compound, symmetry, system, functional, remark, result, observed
In2BAs3, "P3m1, No. 156", "substitutional germanium on the boron site, ε_biaxial = +3%, strain plane (0001) in the ordered-cell basis, doping level 1/4", DFT (PBE), "doubtful: the cells may differ in a second way, such as a distortion that only some of them made, so their differences needn't come from the stated change", substitution energy -2.34 eV, -
InAlSb2 (11-20) surface, "P3m1, No. 156", 6.7 Å thick, DFT (r2SCAN), -, ionization potential 5.19 eV, -
AgSi4, Fmmm, "(100) surface, 9.8 Å film", DFT (PBEsol), doubtful, density of states at the Fermi level 0.282 states/eV per atom, -
Nb2AsP (100) surface, "Imm2, No. 44", 10.1 Å thick, SevenNet-0 (machine-learned potential), -, surface energy 1.87 J/m2, -
CdHgTe2, R3m, "(11-20) surface, 6.9 Å film", DFT (PBEsol), -, calculated band gap 1.03 eV, -
strontium hexaboride (SrB6), "Pm-3m, No. 221", "(110) face, 5.9 Å thick", DFT (PBEsol), -, surface energy 2.97 J/m2, -
BST50 (BaSrTi2O6), "I4mm, No. 107", -, rigid-ion Morse (force field), doubtful, volume 12.5 Å³/atom, -
Ru3Ni (110) surface, "Cmc21, No. 36", 9.0 Å thick, DFT (PBE), -, surface energy 2.99 J/m2, -
PtPdTe4, P21/c, "(010) surface, 13.5 Å film", DFT (PBEsol), -, surface energy 0.40 J/m2, -
RuPdGe2 (100) surface, "P21, No. 4", 14.5 Å thick, DFT (PBE), -, calculated band gap 0.00 eV, -
β-NbNO, -, "substitutional chlorine on the oxygen site, 1-in-8 replacement", DFT (PBE), doubtful: it includes the strain energy of another functional's geometry, substitution energy 4.27 eV, -
Pd3P2S8, P-3m1, "sheet, 2 layers", DFT-LDA, -, electron affinity 4.76 eV, -
MgO, Fm-3m, "(110) surface, 10.4 Å film", DFT-LDA, -, ionization potential 4.91 eV, MgO (Fm-3m): ionisation energy 9.1 eV (UPS)
Na4HgP2, R-3m, "neutral P interstitial, 28-atom cell", HSE06@PBE, -, calculated widest gap near the Fermi level 0.888 eV; calculated gap between filled and empty levels 0.888 eV; net spin moment of the cell 1 μB; largest spin moment on one atom 0.146 μB, -
Mg2CdZnO4, "P3m1, No. 156", "neutral vacant cadmium site, 32-atom supercell, referenced to the pure elements", DFT (r2SCAN), doubtful: it includes the strain energy of another functional's geometry, formation energy 5.11 eV, -
ZrSnS4, "P2/m, No. 10", -, r2SCAN+D3(BJ), -, formation energy -1.16 eV/atom, -
Ag2HgSiTe4 (100) surface, "I-42m, No. 121", 9.4 Å thick, HSEsol, -, calculated band gap 0.88 eV, -
half-Heusler LiAlGe, -, "substitutional arsenic on the germanium site, 1-in-16 replacement", DFT (r2SCAN), -, density of states within about 0.4 eV of the Fermi level 0.090 states/eV per atom, -
PtBi2, I4/mmm, -, PET-MAD-S 1.6 (machine-learned potential), -, lowest optical phonon at the zone centre (negative if imaginary) 22.90 cm⁻¹, -
PbSb2O3S3, "Cm, No. 8", "neutral lead-on-antimony antisite defect, 27-atom supercell, referenced to the pure elements", DFT-LDA, doubtful: it includes the strain energy of another functional's geometry, formation energy 1.99 eV, -
B1 zinc oxide, -, -, DFT (PBEsol), -, longitudinal speed of sound in a polycrystal 6.333 km/s; transverse speed of sound in a polycrystal 3.151 km/s; elastic Debye temperature 493.6 K, "ZnO (P63mc): transverse speed of sound 2.84 km/s (Voigt-Reuss-Hill average of measured elastic constants), Debye temperature 440 K (calorimetric, adiabatic calorimetry below 20 K); ZnO (zincite, P63mc): longitudinal speed of sound 6.4 km/s"
palladium diphosphide (PdP2), "C2/c, No. 15", "(100) face, 5.9 Å thick", DFT (PBE), -, surface energy 0.81 J/m2, -
InAlSbBi (11-20) surface, "R3m, No. 160", 4.6 Å thick, DFT (PBE), -, surface energy 0.30 J/m2, -
HfZrSe2Te2, P2/m, "I substituting for Te, 1 in 8", r2SCAN+rVV10, doubtful: it includes the strain energy of another functional's geometry, substitution energy -0.44 eV, -
InGa3Se4, P3m1, "Si substituting for Ga (site 2 of 3), 1 in 12", DFT-LDA, -, calculated gap between filled and empty levels 0.000 eV, -
WSeTe, "R3m, No. 160", -, r2SCAN+D3(BJ), -, formation energy -0.32 eV/atom, -
Mg2GeZnO4, "P2/m, No. 10", -, revTPSS, doubtful: it includes the strain energy of another functional's geometry, formation energy -1.83 eV/atom, -
Pd3Li3Al2, Pmm2, -, DFT (r2SCAN), -, density of states within about 0.4 eV of the Fermi level 0.378 states/eV per atom, -
chalcopyrite AGSe (110) surface, "I-42d, No. 122", 8.4 Å thick, TPSS, doubtful: it includes the strain energy of another functional's geometry, surface energy 0.21 J/m2, -
Rb2BiAsO6, "Fm-3m, No. 225", -, DFT-LDA, -, bulk modulus 74 GPa, -
HfTiTe4, P-3m1, -, PBE+D3(BJ), -, density of states within about 0.4 eV of the Fermi level 0.385 states/eV per atom, -
NiAs-type platinum monobismuthide, -, -, DFT-LDA, -, density of states within about 0.4 eV of the Fermi level 0.460 states/eV per atom, -